Simulation summary

[r²SCAN] Zr2WC3 (C2/m), (131) surface: work function = 3.29 eV
[an estimate of Ce³⁺'s light (PBEsol ΔSCF and a learned potential's force constants)] Rb2Sr3Cl8 (C2/m): estimated Ce³⁺ Stokes shift = 0.19 eV, predicted full width at half maximum of each of the two Ce³⁺ emission sub-bands at 300 K = 170 meV
[r2SCAN+rVV10] BAsO3 (R3): computed bandgap = 4.47 eV
[r²SCAN] Si2OSeS2 (P-4n2): cell volume per atom = 23.6 Å3/atom